GaAlBN3 (space group Pm); DFT (PBEsol); average volume per atom 9 Å³/atom
Al2GaN3 (space group Cm); DFT (PBEsol); average volume per atom 11 Å³/atom
GeSi2C2Sn (space group P3m1), neutral C-on-Ge antisite, 24-atom cell; DFT (PBEsol); mean radial displacement of the defect's first coordination shell (positive outward) -0.250 Å; max. displacement of host atoms 0.276 Å
CuInY2 (space group P4/mmm); DFT (PBEsol); DOS within ~0.4 eV of E_F 0.861 states/eV per atom
SnSi2Ge3 (space group I-4m2); MACE-MPA-0 (machine-learned potential) (remark: without LO-TO splitting); ω_max(Γ) 304 cm-1
InAs (indium(III) arsenide), film with its surfaces parallel to the (110) planes, ≈11 Å thick, As → Sb substitution at the outermost As sites; DFT (PBE); calculated direct gap E_g,dir 0.343 eV
TiSi3C4 (space group P3m1), (11-20) surface plane, 7.8 Å thick film; PET-OMAD-S (machine-learned potential); E_surf 2.3 J m⁻²
InAl3Sb3As (space group R3m); DFT (PBEsol); aggregate compressional wave velocity V_P 4.474 km/s; polycrystalline transverse sound velocity 2.471 km/s; θ_D from elastic constants 267.3 K
Ta2O5 (tantalum(V) oxide), film with its surfaces parallel to the (010) planes, ≈13 Å thick, O → Se substitution at the outermost O sites; DFT (PBEsol); vacuum work function 4.4 eV
TiSiO4 (titanium orthosilicate) (space group Cmmm); rSCAN (remark: doubtful: it includes the strain energy of another functional's geometry); E_form -3.1 eV per atom
BN (boron nitride) (space group P-6m2); DFT (r2SCAN); calculated largest energy gap near the Fermi level 4.913 eV; calculated HOMO-LUMO energy gap ΔE_HL 4.913 eV [observed: optical gap 6.04 eV (deep-UV cryogenic micro-photoluminescence of the exciton)]
TaTiN2 (space group P-3m1), (10-10) surface plane, 12.7 Å thick film; DFT (PBEsol) (remark: doubtful: it includes the strain energy of another functional's geometry); E_surf 2.2 J m⁻²